{"compound": "cinnabar-type HgSe", "space_group": "P3221", "system": "Bi substituting for Se, 1 in 12", "method": "HSEsol", "calculated widest gap near the Fermi level [eV]": 0.364, "calculated gap between filled and empty levels [eV]": 0.364, "net spin moment of the cell [μB]": 0.982, "largest spin moment on one atom [μB]": 0.307, "expt.": "undoped HgSe (F-43m): band gap 0.0 eV (zero-gap material)"}
{"compound": "Fe4Cs7F15", "space_group": "P21/c, #14", "method": "PBE0", "remark": "doubtful", "calculated widest gap near the Fermi level [eV]": 4.005}
{"compound": "perovskite VYO3", "space_group": "Pnma, #62", "system": "Ba-for-Y substitution, 25% Ba doping", "method": "HSE06", "remark": "doubtful", "calculated widest gap near the Fermi level [eV]": 0.581, "expt.": "undoped VYO3 (orthorhombic distorted perovskite, Pnma): band gap 1.6 eV (single crystal, spectroscopic ellipsometry)"}
{"compound": "SnGe2Si13", "space_group": "P-42m, #111", "system": "P-for-Ge substitution (site 1 of 2), 1 of 4 replaced", "method": "PBEsol", "calculated widest gap near the Fermi level [eV]": 0.214, "calculated gap between filled and empty levels [eV]": 0.000}